Computed values

Sn₂CGe in P4̄m2, #115 by PBEsol → lowest optical phonon frequency at Γ (imaginary shown as negative) 71.54 1/cm
ordered W₀.₅Mo₀.₅O₃ in P2₁, #4 by r2SCAN (remark: doubtful) → reciprocal of the direction-averaged inverse hole effective mass 1.635 m_0
MnTe (manganese monotelluride) in P6₃/mmc, #194, (112̄0) biaxial strain, ε = +1% by MACE-MPA-0 (machine-learned potential) → energy relative to the unstrained structure 0.737 meV atom⁻¹, mean in-plane stress (negative in compression) 0.494 GPa
ordered BeSe₀.₂₅S₀.₇₅ in P4̄3m, #215 by PBEsol (remark: without LO-TO splitting) → ω_max(Γ) 658 1/cm
LiCoF₄ in P2₁/c, #14 by revPBE → theoretical bandgap 0.5 eV
LaBiAl₂O₆ in R32, #155, strained +1.12% in shear between [11̄00] and [0001] by PBEsol (remark: doubtful: the cells may differ in a second way, such as a distortion that only some of them made, so their differences needn't come from the stated change) → electron effective mass m* 0.35 m_0
Na₂AuAgZn₂ in P6̄m2, #187 by SevenNet-l3i5 (machine-learned potential) (remark: doubtful: it relaxed to a cell whose proportions differ from the given one's by over 8%) → average volume per atom 19 Å³/atom
ordered Hf₀.₅Zr₀.₅O₂ in P4̄m2, #115, (001) biaxial strain, ε = -1.2% by PBE → energy relative to the unstrained structure 5.955 meV atom⁻¹, mean in-plane stress (negative in compression) -6.803 GPa
MgSnZn2O4 in C2/m, at 8 GPa by HSE06@PBE → theoretical smallest direct gap 1.681 eV
BaSrHfPbO6 in F-43m by SevenNet-l3i5 (machine-learned potential) → average volume per atom 15 Å³/atom
In₂AlNAs₂ in P3m1, #156, 4.5 GPa by PET-OMat-S (machine-learned potential) → average volume per atom 21 Å³/atom
CsInO₂ in P6₃/mmc, #194, 8 GPa by r2SCAN → electron effective mass m* 0.34 m_0
Ga5AlP4As2 in P3m1, +1.6% uniaxial strain along [11-20], other dimensions held by PBEsol (remark: doubtful) → electron effective mass m* 0.23 m_0
TaHfC₂ in P4/mmm, #123 by r2SCAN (remark: doubtful: it includes the strain energy of another functional's geometry) → formation energy per atom -0.9 eV/atom
ordered Sn₀.₅Ge₀.₅Sb₂Se₄ in Cm, #8, +1.5% [100] uniaxial strain by PBEsol (remark: doubtful: the gap is so narrow that the bands may be crossed or inverted) → theoretical smallest direct gap 0.189 eV
FePt₂Pd in Pmmm, #47 by PET-OMat-S (machine-learned potential) (remark: without LO-TO splitting) → ω_max(Γ) 215 1/cm
GeSiCSn in Pmm2 by r2SCAN → maximum first-shell C–neighbour separation r_max 1.907 angstrom
Bi4S3Te3, sheet by PBE → VBM depth below vacuum 5.8 eV
GaAlNP in Pmc2₁, #26, (001) biaxial strain, ε∥ = +1.5%, ε⊥ = 0 by r2SCAN → theoretical bandgap 0.5 eV
Fe₃C (triiron carbide) in Cmcm, #63, 6 GPa by PBE → lattice constant a 2.657 angstrom, length of lattice vector b 8.233 angstrom, c lattice constant 6.691 angstrom, calculated density 8.147 g/cc, mean distance to the closest neighbouring atom 1.979 angstrom, average of the 2 shortest interatomic distances from the Fe site 1.980 angstrom [measured: Fe3C (orthorhombic, Pnma) at ambient pressure: density 7.67 g/cm³]
Ga₂InN₃ in R3, #146, +1.6% [0001] uniaxial strain by r2SCAN → theoretical bandgap 1.1 eV
ordered BaZr₀.₅Ti₀.₅O₃ in Fm3̄m, #225, 10 GPa by PBE → average volume per atom 13 Å³/atom
InTe in P-6m2 by LDA → average volume per atom 34 Å³/atom [measured: InTe (Fm-3m): volume 29.22 Å³/atom (diffraction)]
soda niter (NaNO₃), -1% [112̄0] uniaxial strain by PBEsol (remark: doubtful) → reciprocal of the direction-averaged inverse hole effective mass 6.617 m_0
MnZnO₃ in R32, #155, (0001) biaxial strain, ε = +3% by PET-OMat-S (machine-learned potential) → energy relative to the unstrained structure 17.62 meV atom⁻¹, mean in-plane stress (negative in compression) 8.966 GPa
SrCoCrF₇ in C2, #5 by r2SCAN → net magnetic moment μ 0.0 μ_B/atom
IrRuGe2 in Pmc21 by PET-OMAD-S (machine-learned potential) → formation energy per atom -0.3 eV/atom
CuCo2S4 in Fd-3m, at 2.5 GPa by CHGNet 0.3.0 (machine-learned potential) → lowest optical phonon frequency at Γ (imaginary shown as negative) 110.4 1/cm
Cu₂CdSnO₄ in C2/m, #12, (001) biaxial strain, ε = +1% by SCAN → theoretical smallest direct gap 0.594 eV
Ti₅SnN₆ in C2/m, #12, (001) biaxial strain, ε = +1.5% by LDA → density of states N(E) averaged over approximately EF ± 0.4 eV 0.482 states/eV per atom
In₂O₃ (diindium trioxide) in R3̄, #148 by r2SCAN → lattice constant a 5.562 angstrom, c lattice constant 15.15 angstrom, calculated density 6.814 g/cc, mean distance to the closest neighbouring atom 2.124 angstrom, minimum distance from O to its nearest neighbors 2.109 angstrom, maximum first-shell O–neighbour separation r_max 2.342 angstrom [measured: In2O3 (phase not stated): density 7.179 g/cm³ (cubic)]
Zr2HfSiO8 in Cmmm, on the lattice of Zr2TiSiO8 by PBE → theoretical smallest direct gap 2.607 eV